Calculated properties

Calculations on Ti2Fe3Al (P4/mmm, tetragonal) with r2SCAN yield a volume per atom of 12 Å³/atom.

Calculations on BaSn2 (P6/mmm, hexagonal) with PBEsol yield a volume per atom of 34 Å³/atom. In experiments on BaSn2 (P-3m1), the volume is 34.65 Å³/atom (293 K, diffraction).

Calculations on SnPtS4 (Imma, orthorhombic) with PBEsol yield a volume per atom of 22 Å³/atom.

With MEAM (force field), we obtain for PdCu4 (P4_2/m, tetragonal) (+2.4% equibiaxial strain in (001)) a volume per atom of 12 Å³/atom. In experiments on unstrained PdCu4 (P42/m), the volume is 12.44 Å³/atom (diffraction).

Calculations on HgO (F-43m) with MS-PBEl yield a volume per atom of 18 Å³/atom. As measured, HgO (Imm2) has a volume of 16.13 Å³/atom (diffraction).

Calculations on BaAg2Pd (Cmcm) with PET-OMat-S (machine-learned potential) yield a volume per atom of 26 Å³/atom.

Calculations on Pt2Al3 (P6_3/mmc, hexagonal) (external pressure of 6 GPa) with MS-B86bl yield a volume per atom of 16 Å³/atom.

With r2SCAN, we obtain for Pt5CuP (P4/mmm, tetragonal) a volume per atom of 15 Å³/atom.

Calculations on CoPtSi2 (Pmc21) with HISS yield a volume per atom of 13 Å³/atom.

Calculations on ordered Sr0.25Ca0.75Mg (P4/mmm, tetragonal) with r2SCAN yield a volume per atom of 33 Å³/atom.

Calculations on In2PbC (P63/mmc) with PET-OMAD-S (machine-learned potential) yield a volume per atom of 21 Å³/atom.

Calculations on wurtzite-stannite Cu2HgGeS4 (Pmn2_1, orthorhombic) (external pressure of 8 GPa) with r2SCAN yield a volume per atom of 18 Å³/atom. Measurements on Cu2HgGeS4 (I-42m) at ambient pressure find a volume of 19.84 Å³/atom (diffraction).

Calculations on Pb2FeTaO6 (Pmm2, orthorhombic) (uniaxial strain ∥ [001]: +2%) with MACE-MPA-0 (machine-learned potential) (remark: not the ground state) yield a volume per atom of 14 Å³/atom.

With MACE-MPA-0 (machine-learned potential), we obtain for NaBaZnBi (F-43m) a volume per atom of 33 Å³/atom.

Calculations on ordered Mg0.25Zn0.75O (Pm, monoclinic) (uniaxial strain ∥ [001]: +0.75%) with rigid-ion Morse (force field) yield a volume per atom of 12 Å³/atom.

With r2SCAN, we obtain for Zn2SbTi3O8 (R-3m) a volume per atom of 11 Å³/atom.

With r2SCAN, we obtain for Ag4Cu2Sn2SOTe6 (Cm) a volume per atom of 27 Å³/atom.

Calculations on Co2Pd6Ni (Fmmm, orthorhombic) (-1.5% equibiaxial strain in (001)) with r2SCAN yield a volume per atom of 14 Å³/atom.

With PET-OMAD-S (machine-learned potential), we obtain for Ga5Al2N7 (Imm2, orthorhombic) (Imm2 atomic arrangement with 29% mixed pairs) a volume per atom of 11 Å³/atom.

Calculations on ZnSbAs (P213) (at 1 GPa) with MS1 yield a volume per atom of 21 Å³/atom.

With r2SCAN, we obtain for Pb3Sn2SSe4 (R3m, rhombohedral) a volume per atom of 28 Å³/atom.

Calculations on PbMnZnF6 (P312) with WC yield a volume per atom of 15 Å³/atom.

With r2SCAN, we obtain for ZrW2NbC4 (C2/m, monoclinic) (+2.4% equibiaxial strain in (001)) a volume per atom of 12 Å³/atom.

Calculations on SrPbO3 (R-3c, rhombohedral) with PBEsol yield a volume per atom of 15 Å³/atom. In experiments on SrPbO3 (Pnma), the volume is 14.54 Å³/atom (diffraction).

With HSE06, we obtain for Pt4GeSe5 (R-3m) a volume per atom of 18 Å³/atom.

With PBEsol, we obtain for Sc4PdCu2Ga (R-3m, rhombohedral) a volume per atom of 17 Å³/atom.

With r2SCAN, we obtain for PtCo2Ni9 (P4/mmm, tetragonal) (external pressure of 4 GPa) a volume per atom of 11 Å³/atom.

Calculations on CaGa2Se2Te2 (Cccm, orthorhombic) with SCAN+rVV10 yield a volume per atom of 28 Å³/atom.

Calculations on C20H16Br2 (P-1, triclinic) (external pressure of 6 GPa) with PET-OMat-S+D3(BJ) (machine-learned potential) yield a volume per atom of 8 Å³/atom. Measurements on C20H16Br2 (P-1) at ambient pressure find a volume of 10.60 Å³/atom (133 K, diffraction).

With PBEsol, we obtain for MnFe3Se4 (P-42m) a volume per atom of 19 Å³/atom.

Calculations on K2TaBr6 (Fm-3m) (-1.5% biaxial strain in the (001) plane) with r2SCAN yield a volume per atom of 31 Å³/atom.

Calculations on Ba2Bi2S7 (Imma, orthorhombic) with PBEsol yield a volume per atom of 28 Å³/atom.